At the HSE level, Sc₂O₂Se (P3̄m1) shows a calculated minimum direct band gap of 2.92 eV.
At the HSE level, AgCuCdSiSe₄ (Pc) shows a calculated minimum direct band gap of 1.46 eV and a calculated band gap including spin-orbit coupling of 1.42 eV.
According to HSE, MgCd₂Se₃ (Cmc2₁) has a calculated minimum direct band gap of 2.23 eV, a D_calc of 4.80 g/cc and an energy above the convex hull of competing phases of 2 meV atom⁻¹.
At the HSE level, La₂IrO₆ (P2₁/c) shows a calculated minimum direct band gap of 2.02 eV and a calculated band gap including spin-orbit coupling of 1.88 eV.
At the HSE06+D3 level, Bi₃InTe₆ (R3m) shows a calculated minimum direct band gap of 0.76 eV, a D_calc of 7.92 g/cc and an energy above the convex hull of competing phases of 7 meV atom⁻¹.
At the HSE level, InTeS (P21) shows a calculated minimum direct band gap of 1.26 eV.
According to HSE, shirokshinite (KNaMg₂Si₄O₁₀F₂) has a calculated minimum direct band gap of 7.27 eV.
According to HSE, silver sulfide (Ag₂S) (Cmcm) has a calculated minimum direct band gap of 2.26 eV. In the lab, Ag2S (P21/c) shows a band gap of 1.0 eV (diffuse reflectance spectroscopy).